DFT results

Compound, Symmetry, System, Functional, Remark, Result, measured
M-NbDyO4(010), -, 10.9 Å thick film, HSE06, -, magnetic moment per atom 0.83 μ_B/atom, -
Ti2Hf3S2Se8, C2/m, -, r²SCAN+D3(BJ)-ATM, doubtful: it includes the strain energy of another functional's geometry, enthalpy of formation -1.51 eV per atom, -
Al2CaTe4(100), I422, 12.0 Å thick film, sX-LDA, -, E_vac − E_CBM 4.09 eV, -
GaMn8Ti3, P3m1, "Hf_Ti defect (next to 12 Mn and 4 Ti), 1-in-9 replacement", r2SCAN, -, unit-cell parameter a 4.692 Å; length of lattice vector c 7.745 Å; average nearest-neighbor distance at the 16-coordinate dopant site 2.823 Å; volume change per atom 0.973 %, -
α-Cr2Ti, -, "As_Cr defect, 1-in-16 replacement", r2SCAN, "doubtful: the average over energy may be far from the value at the Fermi level itself, and can even change the other way", average DOS within approximately ±0.4 eV of the Fermi level 0.711 states/eV per atom, -
AlPd3Pt4, I4/mmm, -, HSE06, -, average DOS within approximately ±0.4 eV of the Fermi level 0.726 states/eV per atom, -
SnGe(0001), P63/mmc, "hydrogen-terminated film, 14.1 Å thick", TM, -, work function φ 4.41 eV, -
Zr3HfBe8, Fmmm, -, PBEsol, -, bulk elastic modulus 126 GPa, -
PtTiZr4, Amm2, -, PBEsol, -, calculated energy band gap 0.00 eV, -
K2HfH2F4, Amm2, -, r2SCAN, -, electron effective mass 0.96 mₑ, -
MoW3SeTe7, P3m1, -, r2SCAN, -, calculated largest energy gap near the Fermi level 0.653 eV; calculated energy of the lowest unoccupied state relative to the highest occupied state 0.653 eV, -
rock salt BaO, -, "Si_O defect, 12.5% Si doping", PBEsol, -, total spin magnetic moment of the cell 2 μB; maximum local spin moment 1.019 μB, -
GdSr2O4, Pbam, -, MACE-MPA-0 (machine-learned potential), -, lowest Γ-point phonon frequency excluding acoustic modes (imaginary reported as negative) 62.29 cm^-1, -
BiIn, P4/nmm, "Si_Bi defect, 6.25% Si doping", HSE06, -, average DOS within approximately ±0.4 eV of the Fermi level 0.276 states/eV per atom, -
CaPS3, R-3, "nanosheet, 4-layer", LDA, -, E_vac − E_CBM 4.30 eV, -
GaRu2La2, C2/c, -, PBEsol, -, average DOS within approximately ±0.4 eV of the Fermi level 0.655 states/eV per atom; modulus of rigidity (Hill average) 23.85 GPa; VRH Young's modulus 66.24 GPa; maximum phonon frequency at Γ (simulation cell) 223.9 cm^-1; Poisson's ratio νH in the Hill approximation 0.389; polycrystalline longitudinal sound velocity 3.889 km/s, -
ScNi4Au, F-43m, -, r²SCAN+rVV10, -, average DOS within approximately ±0.4 eV of the Fermi level 1.000 states/eV per atom, -
Cu2PSe4, I-42m, -, r2SCAN, -, unit-cell parameter a 5.668 Å; length of lattice vector c 9.807 Å; volumetric mass density 4.995 g/cm3; mean nearest-neighbour (NN) spacing 2.281 Å; shortest interatomic contact 2.241 Å, -
BaSi7P10, P1, -, r2SCAN, -, unit-cell parameter a 6.212 Å; b 8.148 Å; length of lattice vector c 8.196 Å, "a = 6.154, b = 8.042, c = 8.14 Å (single crystal, single-crystal X-ray diffraction, on the paper's own axes)"
As14In2Te19, P1, close pair, r²SCAN+D3(BJ), -, calculated energy of the lowest unoccupied state relative to the highest occupied state 0.000 eV, -
Na2TiO3, C2/c, "(001) surface, 10.0 Å film", HSE06, -, valence band maximum below the vacuum level 6.06 eV, -
WZr2Ge2, P4/mbm, -, PBEsol, without LO-TO splitting, top zone-centre optical mode 301 cm^-1, -
SnCdGe2O6(010), C2/c, 10.0 Å thick film, BLYP, doubtful: it includes the strain energy of another functional's geometry, γ_surf 0.12 J/m^2, -
Pd2CoHf6, Amm2, -, PET-OMat-S (machine-learned potential), without LO-TO splitting, top zone-centre optical mode 221 cm^-1, -
Mo2WTa(110), P4/mmm, 6.7 Å thick film, HSE06, doubtful, average DOS within approximately ±0.2 eV of the Fermi level 0.791 states/eV per atom, -
Ba3Ru4Ga4, I-43m, "Sr substituting for Ba, 16.7% Sr", r2SCAN, -, unit-cell parameter a 7.896 Å; average nearest-neighbor distance at the 8-coordinate dopant site 3.221 Å; volume change per atom -0.758 %, -
SnAu2BaS4, I222, -, MS0, doubtful: it includes the strain energy of another functional's geometry, enthalpy of formation -0.80 eV per atom, -
TcRb2Cl2Br4, I4/mmm, -, TASK, -, calculated energy band gap 0.00 eV, -
Sn3CuAu3, R-3, -, HSEsol, -, V/N 21.3 Å^3/atom, -
NbSiSb(101), P4/nmm, 13.3 Å thick film, HISS, -, average DOS within approximately ±0.2 eV of the Fermi level 0.398 states/eV per atom, -
In2Ir, Fm-3m, -, r2SCAN, -, average DOS within approximately ±0.4 eV of the Fermi level 0.433 states/eV per atom, -
SnS, I4/m, "(100) surface, 5.5 Å film", r²SCAN+rVV10, -, calculated Eg^dir 1.536 eV, "bulk SnS (orthorhombic, Pnma): smallest direct gap = 1.3 eV"